First-principles data

Within PBEsol, MgCdZnTe3 (Imm2, No. 44) is found to have a volume of 31.7 Å^3/atom.

InAlGa2SbAs3 (Pmm2) was studied in mBEEF, where its volume equals 25.8 Å^3/atom.

FeCo3Ni12 (Amm2) was studied in SevenNet-0 (machine-learned potential), where its volume equals 10.9 Å^3/atom.

NaRhS2 (P-3m1, No. 164) was studied in BEEF-vdW, where its volume equals 18.2 Å^3/atom.

TiMo2NbSe8 (Pmm2, No. 25) was studied in rev-vdW-DF2, where its volume equals 21.0 Å^3/atom.

Within r²SCAN, Sc2Co3Cu4 (Fmmm, No. 69) is found to have a volume of 13.3 Å^3/atom.

RhSb3Se8 (R-3m, No. 166) was studied in r2SCAN+D3(BJ), where its volume equals 24.9 Å^3/atom.

Measurements on PbSnO3 (Fd-3m) find a volume of 15.39 Å³/atom (diffraction). Within r²SCAN, lead metastannate (I4/mcm, No. 140) is found to have a volume of 13.5 Å^3/atom.